Computed values

GFN1-xTB (tight binding) predicts that the H_i[0] defect in willemite-II silicon nitride (28-atom cell) has a computed largest gap near EF of 4.252 eV and a computed energy of the lowest unoccupied state relative to the highest occupied state of 0.000 eV. In experiments on undoped Si3N4 (amorphous), the band gap is 5.0 eV (298 K).
r²SCAN predicts that gadolinium chloride (P63/m) has a largest atomic spin magnetic moment of 6.766 μ_B.
HSE06@PBE predicts that lead(II) bromide (P42/mnm) (remark: doubtful: the step to a band edge, which was taken from another method's bands, may not hold here) has a computed Eg (direct) of 3.300 eV. In the lab, PbBr2 (Pnma) shows a band gap of 4.1 eV (8 K, two-photon excitation spectroscopy).
GGA-PBEsol predicts that AuCu3-type YSn3 (remark: doubtful) has an electronic DOS in a window of about ±0.2 eV centered on the Fermi energy of 0.485 states/eV per atom and a mean carrier speed at the Fermi energy of 7.195 10⁵ m/s.
LDA predicts that the (11-20) face of Ga2AlSbAs2 (P3m1) (6.2 Å film) (remark: doubtful: it includes the strain energy of another functional's geometry) has a surface energy γ of 0.75 J/m2.
r²SCAN predicts that the (1 1 0) face of Al2MnCu (P4/mmm) (4.0 Å film) has an electron work function of 4.41 eV.
GGA-PBE predicts that tin dioxide (I4/m) has a cell parameter a of 10.81 angstrom, a unit-cell parameter c of 3.233 angstrom, a density of 5.296 g/cm³, a mean NN distance of 2.085 angstrom and a min. internuclear distance of 2.075 angstrom. As measured, SnO2 (tetragonal, P42/mnm) has a density of 6.9 g/cm³.
RPBE gives the (1 1 0) face of zircon (ZrSiO4) (9.4 Å film) an E_vac − E_CBM of 3.48 eV.
PET-OMAD-S (machine-learned potential) predicts that the (0 1 0) face of In2AlP3 (Cc) (3.5 Å film) has a surface energy γ of 0.59 J/m2.
GGA-PBE gives Fe2SbAsS2 (Pc) a ΘD (elastic) of 513.9 K.
GGA-PBEsol predicts that ZrCuSiAs (P4/nmm) has a formation enthalpy of -0.69 eV/atom.
r2SCAN+D3(BJ) predicts that the Sb_S defect in MgBe4SSe4 (Imm2) (1 in 5) has a total spin magnetic moment of the cell of 1 μ_B and a largest atomic spin magnetic moment of 0.295 μ_B.